Calculated properties

## PbMgSe2 (space group Pmc2_1, no. 26), cell parameters taken from PbCdSe2
PBEsol results
onset of strong absorption (10 per μm): 2.334 eV
reflectance at 589 nm: 30.93 %
refractive index at 589 nm: 3.503
extinction coefficient at 589 nm: 0.099
refractive index at 193 nm: 1.442
extinction coefficient at 193 nm: 1.872

## 4H-stannic sulfide (space group P6_3mc, no. 186), -1% [11-20] uniaxial strain
HSE06+D3 results
onset of strong absorption (10 per μm): 3.756 eV
reflectance at 589 nm: 20.37 %
refractive index at 589 nm: 2.645
extinction coefficient at 589 nm: 0.000
refractive index at 193 nm: 2.869
extinction coefficient at 193 nm: 1.853
lab value: unstrained SnS2 (P-3m1): refractive index = 2.16 (along c)

## Mg3OSe2 (space group Immm, no. 71)
DD-RSH-CAM results
onset of strong absorption (10 per μm): 4.760 eV
reflectance at 589 nm: 15.77 %
refractive index at 589 nm: 2.317
extinction coefficient at 589 nm: 0.000
refractive index at 193 nm: 3.321
extinction coefficient at 193 nm: 1.340

## BaLa2Nb2O9 (space group I4/mmm, no. 139)
r2SCAN results
onset of strong absorption (10 per μm): 3.517 eV
reflectance at 589 nm: 16.67 %
refractive index at 589 nm: 2.380
extinction coefficient at 589 nm: 0.001
refractive index at 193 nm: 1.844
extinction coefficient at 193 nm: 0.949

## Bi2PS2 (space group C2/m, no. 12)
HSE06 results
onset of strong absorption (10 per μm): 1.875 eV
reflectance at 589 nm: 39.70 %
refractive index at 589 nm: 4.290
extinction coefficient at 589 nm: 0.686
refractive index at 193 nm: 1.053
extinction coefficient at 193 nm: 2.297

## Ge2C3 (space group C2/m, no. 12)
PBEsol results
onset of strong absorption (10 per μm): 2.182 eV
reflectance at 589 nm: 35.36 %
refractive index at 589 nm: 3.884
extinction coefficient at 589 nm: 0.424
refractive index at 193 nm: 2.622
extinction coefficient at 193 nm: 2.676

## calcium metastannate (space group P4/mbm, no. 127)
HSE06 results
onset of strong absorption (10 per μm): 5.441 eV
reflectance at 589 nm: 9.091 %
refractive index at 589 nm: 1.863
extinction coefficient at 589 nm: 0.000
refractive index at 193 nm: 2.148
extinction coefficient at 193 nm: 0.269

## SbOCl (space group P4/nmm)
mTASK results
onset of strong absorption (10 per μm): 4.639 eV
reflectance at 589 nm: 15.87 %
refractive index at 589 nm: 2.325
extinction coefficient at 589 nm: 0.000
refractive index at 193 nm: 2.679
extinction coefficient at 193 nm: 1.415

## C3H3BrO2 (space group Cmc2_1, no. 36), under an applied pressure of 2 GPa
HSE06+D3 results
onset of strong absorption (10 per μm): 4.025 eV
reflectance at 589 nm: 9.241 %
refractive index at 589 nm: 1.873
extinction coefficient at 589 nm: 0.000
refractive index at 193 nm: 2.093
extinction coefficient at 193 nm: 0.213

## Cd3SnSi2O8 (space group C2/m)
Hartree-Fock results
onset of strong absorption (10 per μm): 9.468 eV
reflectance at 589 nm: 5.600 %
refractive index at 589 nm: 1.620
extinction coefficient at 589 nm: 0.000
refractive index at 193 nm: 1.727
extinction coefficient at 193 nm: 0.000

## ordered PbS0.2Te0.8 (space group R-3m, no. 166)
PBEsol results
onset of strong absorption (10 per μm): 1.267 eV
reflectance at 589 nm: 69.97 %
refractive index at 589 nm: 6.221
extinction coefficient at 589 nm: 5.543
refractive index at 193 nm: 1.272
extinction coefficient at 193 nm: 1.619

## gallium sesquiselenide (space group Pnma, no. 62), cell parameters taken from Sb2Se3
PBE0-1/3 results
onset of strong absorption (10 per μm): 3.545 eV
reflectance at 589 nm: 19.71 %
refractive index at 589 nm: 2.597
extinction coefficient at 589 nm: 0.000
lab value: unstrained Ga2Se3 (F-43m): refractive index = 2.7 (Wemple-DiDomenico fit to the index from reflectance below the gap)

## cinnabar cadmium(II) telluride, +3.6% [11-20]/[0001] shear strain
LDA results
onset of strong absorption (10 per μm): 2.054 eV
reflectance at 589 nm: 44.29 %
refractive index at 589 nm: 4.901
extinction coefficient at 589 nm: 0.605
refractive index at 193 nm: 1.071
extinction coefficient at 193 nm: 1.995
lab value: unstrained CdTe (zincblende, F-43m): refractive index = 2.8 (300 K)

## ScHSSe (space group Cmc2_1, no. 36), (010) plane strained biaxially by +3%, remaining dimensions unchanged
HSE06+D3(BJ) results
onset of strong absorption (10 per μm): 3.180 eV
reflectance at 589 nm: 17.45 %
refractive index at 589 nm: 2.435
extinction coefficient at 589 nm: 0.000
refractive index at 193 nm: 1.658
extinction coefficient at 193 nm: 1.360

## gamma-bismuth tin oxide, +2% [110] uniaxial strain
revTPSS results
onset of strong absorption (10 per μm): 3.513 eV
reflectance at 589 nm: 19.57 %
refractive index at 589 nm: 2.587
extinction coefficient at 589 nm: 0.000
refractive index at 193 nm: 1.769
extinction coefficient at 193 nm: 1.892

## chalcopyrite silver selenogallate, +3.38% [001]/[110] shear strain
LDA results
onset of strong absorption (10 per μm): 1.711 eV
reflectance at 589 nm: 35.72 %
refractive index at 589 nm: 3.562
extinction coefficient at 589 nm: 1.163
refractive index at 193 nm: 1.852
extinction coefficient at 193 nm: 2.141
lab value: unstrained AgGaSe2 (chalcopyrite, I-42d): refractive index = 2.57